At the r2SCAN+rVV10 level, RaAl2S4 [Cccm] shows a V/N of 26.5 A^3/atom.
At the r2SCAN+rVV10 level, BiSc3Te2 [I4/mmm] shows a V/N of 25.7 A^3/atom.
According to r2SCAN+rVV10, C3H8CuN2O4 [P21/c] has a V/N of 8.4 A^3/atom. When it is measured, the volume is 8.81 Å³/atom (100 K, diffraction).
At the DFT-r2SCAN level, LaScCo10 [Pmmm] shows a V/N of 13.9 A^3/atom.
At the r2SCAN+rVV10 level, RbLiAcCl5 [C2/c] shows a V/N of 32.9 A^3/atom.
At the DFT-r2SCAN level, Li2US3 [C2/m] shows a V/N of 20.1 A^3/atom.
According to DFT-r2SCAN, La3CuGe2 [Pnma] has a V/N of 26.9 A^3/atom.
According to DFT-r2SCAN, La5Pd2Sn [I4/mcm] has a V/N of 29.9 A^3/atom.
According to r2SCAN+rVV10, RbNCl [P21/c] has a V/N of 34.5 A^3/atom.
At the DFT-r2SCAN level, Rb2TiCl2F4 [C2/m] shows a V/N of 21.2 A^3/atom.
At the r2SCAN+rVV10 level, Th2H2SeS2 [R-3m] shows a V/N of 20.5 A^3/atom.
At the DFT-r2SCAN level, Ca3Ni2Si4 [C2/m] shows a V/N of 19.7 A^3/atom.